compound	symmetry	case	method	remark	result	experimental value
ScSeCl	Pmmn, no. 59	-	HISS	-	computed smallest direct gap 2.851 eV	-
InGa2Al3Sb6	Cm	Hg substituting for Ga (site 2 of 2), 1 in 6	PBEsol	doubtful	substitution energy 0.73 eV	-
WZ indium phosphide	-	In-site Re, 1 in 18	r²SCAN	-	computed widest gap near the Fermi level 0.456 eV; computed gap between filled and empty levels 0.456 eV	InP (P63mc): band gap 1.42 eV (nanostructure, 300 K, photoluminescence)
Ti₂CuAl₃	P6₃/mmc, no. 194	-	r²SCAN	doubtful	bulk modulus 127 GPa	-
Ta₆CoSn₂	P31m, no. 157	neutral H interstitial defect, 27-atom cell, from the pure elements	PBEsol	-	formation energy -0.21 eV	-
Al₇P₂As₅	I-4m2, no. 119	Al-site Zn (site 2 of 4), 1 in 14	optB88-vdW	doubtful: it includes the strain energy of another functional's geometry	substitution energy 1.51 eV	-
PtPd₆Au₂ (100) surface	C2/m, no. 12	4.2 Å film	r²SCAN	-	density of states within about 0.2 eV of the Fermi level 2.066 states/eV per atom	-
MoW₃Os₂Te₈	P1, no. 1	-	PBEsol+U	doubtful: it includes the strain energy of another functional's geometry	energy of mixing from Mo2OsTe4 and W2OsTe4 in the P-1 structure -4.763 meV/atom	-
MgRh₂Bi₄	R-3m, no. 166	-	MACE-MPA-0 (machine-learned potential)	-	shear modulus (Hill average) 20.87 GPa; Young's modulus (Hill average) 54.84 GPa; elastic constant C11 74.25 GPa; elastic constant C12 35.52 GPa; elastic constant C13 36.89 GPa; elastic constant C33 75.12 GPa	-
Nb2WTiO8	Cmmm	(010) surface, 6.9 Å film	PET-OMat-S (machine-learned potential)	-	surface energy 0.65 J/m²	-
Ga6PNAs3Sb	Pm	-	PBEsol	-	volume 20.8 Å³ per atom	-
Au₅Ag₅Al₂	C2/m, no. 12	Al-site Ni, 1 in 6	MACE-MPA-0 (machine-learned potential)	-	substitution energy 1.10 eV	-
NbRuGe	P-6m2, no. 187	neutral Ru vacancy, 36-atom cell, from the pure elements	PBEsol	doubtful	formation energy 2.37 eV	-
Pt₃Pd₇	P-1, no. 2	Pd-site Cu (site 1 of 4), 1 in 21	PBEsol	-	density of states within about 0.4 eV of the Fermi level 1.559 states/eV per atom	-
4H-zinc sulfide	P6₃mc, no. 186	Zn-site Sn (site 1 of 2), 25% Sn	HSE06	-	lattice constant a 3.863 Å; lattice constant c 14.04 Å; mean distance from the doped site to its 4 nearest neighbours 2.804 Å; change in volume per atom 13.58 %	-
Zr2TiGaC	Cmcm	-	HISS	-	computed band gap 0.00 eV	-
Sn₂GeSi₁₁	Cm, no. 8	Sn-site In (site 1 of 2), 1 in 6	r²SCAN+rVV10	-	substitution energy 0.38 eV	-
Zr₃TiMo₂N₆	C2/m, no. 12	-	MACE-MPA-0 (machine-learned potential)	-	bulk modulus 268 GPa	-
Y3PtPd2In3	P-62m	-	HSE06	-	density of states within about 0.2 eV of the Fermi level 0.616 states/eV per atom	-
Ruddlesden-Popper Ba₂ZrO₄	-	O-site C (next to 2 Zr), 1 in 20	r²SCAN+D3(BJ)-ATM	-	net spin moment of the cell 2 μB	-
Zr2PS2	R-3m	-	rVV10	-	lowest optical phonon at the zone centre (negative if imaginary) 92.18 cm⁻¹	-
Mg₂ZnBN₃	P6₃/mmc, no. 194	Zn-site Li, 1 in 6	r²SCAN+rVV10	-	substitution energy 0.43 eV	-
Zr₂VN₃ (010) surface	Immm, no. 71	8.9 Å film	PBEsol	doubtful	largest spin moment on one atom 0.064 μB	-
Sc3RhIn3Sn2	P-62m	-	r²SCAN+SOC	doubtful: it includes the strain energy of another functional's geometry	formation energy -0.62 eV per atom	-
MgNi2H3	Cmce	-	r²SCAN	-	computed band gap 0.00 eV	-
Sn2TeSeO10	C2	-	HSE06	-	mean distance from Se to its 4 nearest neighbours 1.645 Å	-
Nb₃Mo₃Al₂C₄	P3m1, no. 156	-	r²SCAN	-	lattice constant a 3.076 Å; lattice constant c 18.92 Å	-
Mo₃Cr	P4/mmm, no. 123	-	PBEsol	-	density of states within about 0.4 eV of the Fermi level 0.752 states/eV per atom	-
SrCo₂Sb₂ (101) surface	I4/mmm, no. 139	8.0 Å film	PBEsol+DMFT	-	largest lasting moment of a d shell in the paramagnet 1.225 μB; largest instantaneous moment of a d shell 1.672 μB; mass enhancement of the quasiparticles 2.900	-
Y₃IrAg₂ (10-10) surface	P-3m1, no. 164	4.3 Å film	vdW-DF-C09	-	density of states within about 0.2 eV of the Fermi level 0.795 states/eV per atom	-
In₆P₃As₂Sb	Pm, no. 6	neutral P vacancy (site 3 of 3), 24-atom cell	r²SCAN	-	mean outward shift of the defect site's first shell of neighbours -0.203 Å; largest shift of a host atom 0.676 Å	-
ZrCo₃B₂	R-3m, no. 166	Zr-site Hf (site 1 of 2), 1 in 6	MS0	doubtful: it includes the strain energy of another functional's geometry	substitution energy -0.15 eV	-